Computed values

Ge in Ia-3 by PBEsol → a-axis lattice constant 6.950 Å, density 5.749 g/cc, mean NN distance 2.460 Å, smallest first-neighbour distance of germanium 2.460 Å, first-shell Ge bond distance (max.) 2.498 Å [measured: a = 6.932 Å (BC8, 298 K, metastable, recovered from high pressure, powder X-ray diffraction), density = 5846 kg/m³ (δ, cubic, metastable, decompressed from high pressure)]
Hf<sub>2</sub>Sn<sub>2</sub>PI in P4mm, No. 99 by PBE → V/N 23 Å³ per atom
layered LiCoO2 by PBE → a-axis lattice constant 2.848 Å, lattice constant c 14.01 Å, density 4.956 g/cc, mean NN distance 1.977 Å [measured: a = 2.816, c = 14.016 Å (powder, cathode from discharged cell, before storage, X-ray diffraction), density = 5.05 g/cm³ (layered rhombohedral)]
TaTiSi in P3<sub>2</sub>12, No. 153 by PET-OMat-S (machine-learned potential) → Hill shear modulus 84.42 GPa, isotropic Young's modulus in the Voigt–Reuss–Hill (VRH) scheme 216.4 GPa, elastic stiffness constant C<sub>11</sub> 280.6 GPa, elastic stiffness constant C<sub>12</sub> 96.79 GPa, elastic stiffness constant C<sub>13</sub> 103.6 GPa, elastic stiffness constant C<sub>33</sub> 320.0 GPa
WMoN2 in P-3m1 by PBE (remark: doubtful: it includes the strain energy of another functional's geometry) → formation energy per atom -0.3 eV per atom
RuCuAl<sub>4</sub> in P4/mmm, No. 123, (110) biaxial strain, ε<sub>∥</sub> = +1.5%, ε<sub>⊥</sub> = 0 by PBE → DOS within ~0.2 eV of E<sub>F</sub> 0.358 states/eV per atom, E<sub>strained</sub> − E<sub>unstrained</sub> 6.027 meV/atom, avg. in-plane stress (+ = tension) 3.611 GPa
Zn<sub>6</sub>S<sub>5</sub>Se in P3m1, No. 156 by MACE-MPA-0 (machine-learned potential) → formation energy per atom -0.8 eV per atom
HfTi<sub>3</sub>O<sub>8</sub> in Cmmm, No. 65, (010) biaxial strain, ε = -0.75% by PBEsol → V/N 11 Å³ per atom
Hf<sub>2</sub>ZrS<sub>5</sub>Te in P3m1, No. 156, (0001) biaxial strain, ε<sub>∥</sub> = +2.4%, ε<sub>⊥</sub> = 0 by PBE+D3(BJ) → mean NN distance 2.596 Å, smallest first-neighbour distance of sulfur 2.522 Å, first-shell S bond distance (max.) 2.585 Å
WMoS<sub>3</sub>O in Amm2, No. 38 by LDA → DOS within ~0.4 eV of E<sub>F</sub> 0.552 states/eV per atom
WMoS<sub>2</sub>Se<sub>2</sub> in P3m1, No. 156, at a pressure of 1.5 GPa by PBE → m<sub>e</sub>* 0.51 m_e
SrZnF<sub>4</sub> in Cmc2<sub>1</sub>, No. 36, keeping the BaZnF<sub>4</sub> lattice by AM05 → computed band gap 4.7 eV
NaTiNBr in R3m by PBEsol (remark: doubtful) → DOS within ~0.2 eV of E<sub>F</sub> 0.364 states/eV per atom, spin polarisation of the electronic states near the Fermi level 36.14 %
WVO<sub>4</sub> in Cmmm, No. 65, alternating spin-up and spin-down (001) planes by PBE → density 7.697 g/cc, mean NN distance 1.959 Å
Cu2Zn3O5 in R3m by PBEsol+D3(BJ) (remark: doubtful: it includes the strain energy of another functional's geometry) → formation energy per atom -1.0 eV per atom
TiTaO4 in Cmmm, at 7.5 GPa by SevenNet-l3i5 (machine-learned potential) → V/N 11 Å³ per atom
CaZn3O4 in Cm by HSE06@PBE → computed band gap 3.1 eV
rutile NbO<sub>2</sub> by SevenNet-0 (machine-learned potential) → elastic stiffness constant C<sub>44</sub> 59.50 GPa, Poisson's ratio ν<sub>H</sub> in the Hill approximation 0.360 [measured: NbO2 (tetragonal, I41/a): Poisson's ratio = 0.318 (298 K, Hill average from single-crystal constants, ultrasonic pulse)]
CdSnGe<sub>2</sub>O<sub>7</sub> in C2, No. 5 by r²SCAN+rVV10 → V/N 13 Å³ per atom
Al<sub>4</sub>AsSb<sub>3</sub> in Cm, No. 8, (010) biaxial strain, ε<sub>∥</sub> = +1.5%, ε<sub>⊥</sub> = 0 by PBE0 → computed direct gap E<sub>g</sub>,dir 1.966 eV
gamma-InSe in R3m by PBE+D3(BJ) → a-axis lattice constant 4.037 Å, lattice constant c 24.90 Å, density 5.492 g/cc, mean NN distance 2.661 Å, shortest In nearest-neighbor distance 2.660 Å [measured: a = 4 Å (rhombohedral, X-ray diffraction), density = 5.59 g/cm³ (rhombohedral)]
ZrGeSiO<sub>6</sub> in P2, No. 3 by LDA → computed direct gap E<sub>g</sub>,dir 4.540 eV
Hf2ZrTiO8 in Cm by PBEsol → V/N 13 Å³ per atom
SiGe in C2/c, No. 15 by r2SCAN → V/N 20 Å³ per atom
K<sub>2</sub>NiS<sub>2</sub>O<sub>6</sub> in R-3m, No. 166 by PBE+U → formation energy per atom -1.9 eV per atom
MgLa<sub>2</sub>MoO<sub>6</sub> in R-3, No. 148 by PBE (remark: doubtful) → maximum atom-resolved spin moment 0.989 Bohr magnetons
fluorite-type CoSi<sub>2</sub>, (001) biaxial strain, ε = +1% by PW91 → DOS within ~0.2 eV of E<sub>F</sub> 0.360 states/eV per atom, mean Fermi speed 7.228 10⁵ m/s, E<sub>strained</sub> − E<sub>unstrained</sub> 1.730 meV/atom, avg. in-plane stress (+ = tension) 2.071 GPa
GaLuO<sub>3</sub> in R32, No. 155 by r2SCAN (remark: doubtful: it includes the strain energy of another functional's geometry) → formation energy per atom -2.8 eV per atom
ZnTiCSe in R3m by SevenNet-l3i5 (machine-learned potential) → bulk elastic modulus 46 GPa
Ni2B in I4/mcm, +2% biaxial strain in the (110) plane, other dimensions held by PET-OMat-S (machine-learned potential) → E<sub>strained</sub> − E<sub>unstrained</sub> 11.67 meV/atom, avg. in-plane stress (+ = tension) 10.12 GPa
Sc2InAlN4 in Cm by PBEsol0 → computed band gap 3.1 eV
defect chalcopyrite CdGa<sub>2</sub>Te<sub>4</sub>, (100) biaxial strain, ε = +2% by PBEsol → V/N 32 Å³ per atom [measured: unstrained CdGa2Te4 (I-4): volume = 31.32 Å³/atom (diffraction)]